Formula  Symmetry  Case  Functional  Calculated smallest direct gap [eV]  experimental value
HgMgTe<sub>3</sub>Zn  Imm2, orthorhombic  +2% uniaxial strain along [010]  LDA  0.644  -
CaMg2Sb2  P-3m1  -1.2% biaxial strain in the (10-10) plane  PBE0@PBE  2.522  -
MgHgS2  P-4m2  -2.4% biaxial strain in the (001) plane  PBE  1.067  -
beta-quartz silicon(IV) oxide  -  -1% biaxial strain in the (10-10) plane  PBEsol  5.774  unstrained SiO2 (P42/mnm): optical gap 8.75 eV (single crystal, 290 K, optical absorption threshold)